Calculations on MgAl3 in P63/mmc with DFT (PBEsol) yield an atomic volume of 17.6 Å^3/atom.
With AM05, we obtain for Ag3SbSe3 in R3c an atomic volume of 22.9 Å^3/atom.
Calculations on LaB2O4Br in P-1 with MACE-MPA-0 (machine-learned potential) yield an atomic volume of 14.5 Å^3/atom.
Calculations on tungsten mononitride (WN) in P63mc with SevenNet-l3i5 (machine-learned potential) yield an atomic volume of 11.9 Å^3/atom. As measured, WN (P-6m2) has a volume of 10.23 Å³/atom (diffraction).